formula; space group; system; functional; remark; result; lab value
B2 RuAl; Pm-3m; -1.5% biaxial strain in the (001) plane; GGA-PBE; -; "density of states within about 0.2 eV of the Fermi level 0.782 states/eV per atom; mean Fermi velocity 5.577 10⁵ m/s; energy relative to the unstrained cell 6.421 meV/atom; mean in-plane stress, positive in tension -5.146 GPa"; -
FeSeS; Pmn21, orthorhombic; +2.4% (100) biaxial strain; GGA-PBEsol; -; volume 15 Å³/atom; -
zirconium(IV) silicate; Pmc21, orthorhombic; -; GGA-PBEsol; -; "density 2.966 g/cm³; mean distance to the nearest neighbour 1.752 Å; lattice constant a 5.960 Å; lattice constant b 8.239 Å; lattice constant c 4.180 Å; mean distance from the Zr site to its 4 nearest neighbours 2.021 Å"; ZrSiO4 (phase not stated): density 4.68 g/cm³
indium sesquioxide; Pnma, orthorhombic; -; SCAN; doubtful: it includes the strain energy of another functional's geometry; energy relative to the Ia-3 structure 223.0 meV/atom; -
Ruddlesden–Popper Li2SrNb2O7; I4/mmm, tetragonal; +1% (001) biaxial strain; GGA-PBEsol; -; volume 12 Å³/atom; unstrained Li2SrNb2O7 (I4/mmm): volume 11.76 Å³/atom (diffraction)
ScInN2; P-3m1; -; r²SCAN; -; calculated band gap 1.1 eV; -
HfZrS4; P-4m2, tetragonal; -; GGA-PBE; -; formation energy -1.5 eV/atom; -
TiNbC2; P4/mmm, tetragonal; -; GGA-PBE; -; "resistivity times mean free path, ρλ (mean over directions) 9.632 10⁻¹⁶ Ω m²; resistivity times mean free path, ρλ (in the basal plane) 9.771 10⁻¹⁶ Ω m²; resistivity times mean free path, ρλ (along c) 9.365 10⁻¹⁶ Ω m²; Poisson's ratio (Hill average) 0.201; longitudinal speed of sound in a polycrystal 9.376 km/s; transverse speed of sound in a polycrystal 5.737 km/s"; -
In2STe2; -; 2D form; PBE+D3(BJ); doubtful; work function 5.6 eV; -
SnGe3S4; Pm, monoclinic; -; GW (G0W0@PBE); doubtful: the gap is so narrow that the bands may be crossed or inverted; calculated band gap 0.1 eV; Ge0.75Sn0.25S (Pnma): band gap 1.4 eV (nanostructure, diffuse reflectance)
lithium metaarsenite; P3m1, trigonal; -; PBE+D3(BJ); without LO-TO splitting; highest zone-center phonon 700 cm-1; -
MnCo3; R-3m; -; PET-OMat-S (machine-learned potential); without LO-TO splitting; highest zone-center phonon 292 cm-1; -